* CdTe, (110) slab, slab thickness = 16.1 Å: PBE0@PBE calculated band-gap energy 2.6 eV [experimental value: bulk CdTe (F-43m): band gap 1.56 eV (bulk)]
* zinc-blende AlAs [F-43m]: revPBE calculated band-gap energy 1.8 eV [experimental value: band gap 2.15 eV (zincblende, 300 K, indirect)]
* trigonal ordered CdSe0.5Te0.5 [P3m1]: HSE calculated band-gap energy 1.1 eV
* monoclinic In4Ga3BAl2Sb10 [C2]: GGA-PBEsol (remark: doubtful: the gap is so narrow that the bands may be crossed or inverted) calculated band-gap energy 0.0 eV
* 2H-SiC [P6_3mc]: PBE0@PBE calculated band-gap energy 3.8 eV [experimental value: band gap 3.33 eV (optical)]
* Si3C5 [Cm], sheet, 1 layer: HSE06@PBE (remark: doubtful: the k-points may have missed a band edge, or a crossing of bands) calculated band-gap energy 1.6 eV
* tetragonal ordered Zr0.5Hf0.5O2 [I4_1/a]: HSE06@PBE calculated band-gap energy 6.3 eV
* trigonal Al2YN3 [P-3m1]: GGA-PBEsol calculated band-gap energy 0.6 eV
* WMoTe4 [Pmmn]: rev-vdW-DF2 calculated band-gap energy 0.8 eV
* orthorhombic PtTiSi2 [Pmn2_1], (010) slab, slab thickness = 11.2 Å: WC calculated band-gap energy 0.0 eV
* rhombohedral MoAsF [R3m], ultrathin sheet, N = 2 layers: HSE calculated band-gap energy 1.5 eV
* BaHCl, (100) film, about 9 Å thick, with Pb for the outermost Ba: PBE0@PBE calculated band-gap energy 3.6 eV
* hcp Ni [P63/mmc], (0001) surface, 18.1 Å film: GGA-PBEsol calculated band-gap energy 0.0 eV [experimental value: bulk Ni (Fm-3m): band gap 0 eV (a metal, no gap)]
* fluorite-type CoSi2, (111) slab, slab thickness = 12.3 Å: RPBE calculated band-gap energy 0.0 eV
* AlN, (10-10) slab, slab thickness = 13.5 Å: HSE06@PBE calculated band-gap energy 4.0 eV [experimental value: bulk AlN (wurtzite, P63mc): band gap 6.1 eV (0 K)]
* tetragonal BiCuOTe [P4/nmm], (100) slab, slab thickness = 8.0 Å: LDA (remark: doubtful: the gap is so narrow that the bands may be crossed or inverted) calculated band-gap energy 0.1 eV [experimental value: bulk BiCuOTe (P4/nmm): band gap 0.4 eV (optical measurement)]
* tetragonal Zr2CN [P4/mmm], (110) slab, slab thickness = 11.5 Å: GGA-PBEsol calculated band-gap energy 0.0 eV
* tetragonal ordered Al0.125In0.25Ga0.625As [I-4m2]: GGA-PBEsol calculated band-gap energy 0.2 eV
* tetragonal CuSnO2 [P4mm], ultrathin sheet, 1L nanosheet: PBE+D3(BJ)+U calculated band-gap energy 0.0 eV
* NaLaZrTiO6 [P2/m]: AM05+U calculated band-gap energy 2.3 eV
* monoclinic ordered W0.5Mo0.5S2 [Cm]: HSE06@PBE calculated band-gap energy 1.3 eV [experimental value: W0.5Mo0.5S2 (alloy, P63/mmc): band gap 1.4 eV (photoluminescence at ambient conditions)]
* monoclinic ZrO2 [P21/c], (001) surface, 10.4 Å film: HSE06@PBE calculated band-gap energy 5.4 eV [experimental value: bulk ZrO2 (P21/c): band gap 5.5 eV]
* HfZrN2 [I41/amd], (101) surface, 8.1 Å film: GGA-PBE calculated band-gap energy 0.0 eV
* B2 HgLa, (110) slab, slab thickness = 13.8 Å: r²SCAN calculated band-gap energy 0.0 eV